zinc-blende AlP (F-43m), +0.5% biaxial strain in the (001) plane
functional: DFT-r2SCAN
atomic volume: 20.6 A^3/atom

A15 AuV3 (Pm-3n, cubic)
functional: PET-OMat-S (machine-learned potential)
atomic volume: 14.5 A^3/atom
measured: AuV3 (Pm-3m): volume = 15.57 Å³/atom (diffraction)

AgBaSb (P63/mmc, hexagonal)
functional: DFT (LDA)
atomic volume: 29.4 A^3/atom
measured: volume = 30.99 Å³/atom (diffraction)

full-Heusler SnNi2Hf
functional: DFT-r2SCAN
atomic volume: 15.1 A^3/atom
measured: volume = 15.19 Å³/atom (diffraction)